Computed values

We ran PBEsol on β-digallium triselenide in #9 (uniaxial strain ε = +1% along [010]) and found that its energy relative to the unstrained structure is 0.240 meV atom⁻¹ and its axial stress under uniaxial loading (tensile positive) is 0.429 GPa.
When TiNi2Ga in #123 is calculated with HSE06, the Debye temperature derived from elastic moduli is 408.9 K.
We ran vdW-DF2 on MnFe2Pt2Co5 in #99 and found that its total magnetic moment per atom is 1.70 μB/atom.
We ran mBEEF on PdNi2InSb in #156 and found that its density of states within about 0.2 eV of the Fermi energy is 0.496 states/eV per atom.
We ran r2SCAN on Fe4CoPd3 in #123 and found that its unit cell dimension a is 2.738 Å, its unit cell dimension c is 14.04 Å, its density is 9.495 g/cc and its average nearest-neighbor distance is 2.582 Å.
We ran MACE-MPA-0 (machine-learned potential) on Co5Zn3 in #65 and found that its B_0 is 162 GPa.
We ran PBEsol on anticotunnite lithium sulphide and found that its density is 1.813 g/cc, its average nearest-neighbor distance is 2.411 Å, its unit cell dimension a is 6.228 Å, its length of lattice vector b is 3.764 Å and its minimum Li–neighbor distance d_min is 2.381 Å. As measured, Li2S (cubic, Fm-3m) has a density of 1.64 g/cm³ (298 K).
We ran PBEsol on manganese(II) selenide in #194 (90-degree spiral spin configuration) and found that its total magnetic moment per atom is 0.00 μB/atom.
When TiNbSi4 in #12 (ε_biax = +3% in the (001) plane) is calculated with BLYP, the density of states within about 0.4 eV of the Fermi energy is 0.448 states/eV per atom.
When chalcopyrite ZGP is calculated with r2SCAN, the calculated band gap E_g is 1.44 eV. As measured, ZnGeP2 (I-42d) has a band gap of 2.0 eV (single crystal, absorption edge and electroreflectance).
When In2BiSe in #166 is calculated with r2SCAN (remark: doubtful), the density of states within about 0.2 eV of the Fermi energy is 0.362 states/eV per atom.
When Xe in P63/mmc (-2.4% biaxial strain in the (0001) plane) is calculated with HSE06+D3, the strain along the (0001) plane normal is 1.008 %.
We ran HSE06 on TaTi4S6Se4 in #156 (cell parameters taken from TaSn4S6Se4) and found that its density of states within about 0.4 eV of the Fermi energy is 0.312 states/eV per atom.
We ran PBEsol on InAsS3Se in #1 and found that its formation enthalpy is -0.19 eV atom⁻¹.
When BaAuGa2 in #63 (cell parameters taken from BaCuGa2) is calculated with PBEsol, the B_0 is 76 GPa.
When Rb2AgF5 in #123 is calculated with HSE06 (remark: doubtful), the calculated smallest valence-to-conduction band gap at the same k-point is 0.412 eV.
We ran SG4 on AgZn2InSe4 in #6 and found that its VRH shear modulus G is 17.38 GPa, its Young's modulus (Voigt–Reuss–Hill average) is 47.31 GPa, its VRH Poisson's ratio is 0.361, its polycrystalline longitudinal sound velocity is 3.776 km s⁻¹, its transverse acoustic velocity v_T in polycrystalline form is 1.761 km s⁻¹ and its Debye temperature derived from elastic moduli is 202.5 K.
When Ti2NbN3 in #71 is calculated with BLYP, the density of states within about 0.2 eV of the Fermi energy is 0.446 states/eV per atom.
We ran r2SCAN+SOC on CdScAu in #189 and found that its volume is 19.9 Å³ per atom.
When Ba2GeTe3 in #164 (cell parameters taken from Ba2SnTe3) is calculated with PBEsol, the elastic stiffness coefficient c33 is 49.46 GPa, the elastic stiffness coefficient c44 is 26.50 GPa, the VRH Poisson's ratio is 0.240, the polycrystalline longitudinal sound velocity is 3.197 km s⁻¹, the transverse acoustic velocity v_T in polycrystalline form is 1.870 km s⁻¹ and the Debye temperature derived from elastic moduli is 183.0 K.
When a two-dimensional structure of SnZnSe2 is calculated with HSE06@PBE (remark: doubtful), the EA is 3.75 eV.
When 9R perovskite barium metasilicate is calculated with BLYP, the elastic stiffness coefficient c33 is 352.1 GPa, the elastic stiffness coefficient c44 is 61.01 GPa, the VRH Poisson's ratio is 0.231, the polycrystalline longitudinal sound velocity is 6.472 km s⁻¹, the transverse acoustic velocity v_T in polycrystalline form is 3.830 km s⁻¹ and the Debye temperature derived from elastic moduli is 541.0 K.
We ran r2SCAN on Mg6Pd8SbAs in #10 and found that its volume is 16.0 Å³ per atom.
When KScTe2 in #194 is calculated with LDA, the formation enthalpy is -1.34 eV atom⁻¹.